Computed values

Calculations on L12 MgAg3 with PBE yield an atomic volume of 18.0 Å³/atom. In the lab, MgAg3 (Pm-3m) shows a volume of 17.34 Å³/atom (diffraction).
With PBEsol, we obtain for LaYO3 (P-3m1) (+1% biaxial strain in the (10-10) plane) an atomic volume of 14.7 Å³/atom.
Calculations on Ga3 P1 Sb2 (Imm2) (-2.4% biaxial strain in the (010) plane) with r2SCAN yield an atomic volume of 24.8 Å³/atom.
With r2SCAN, we obtain for Al1 B2 In1 N4 (Pm) (+1% biaxial strain in the (010) plane) an atomic volume of 10.4 Å³/atom.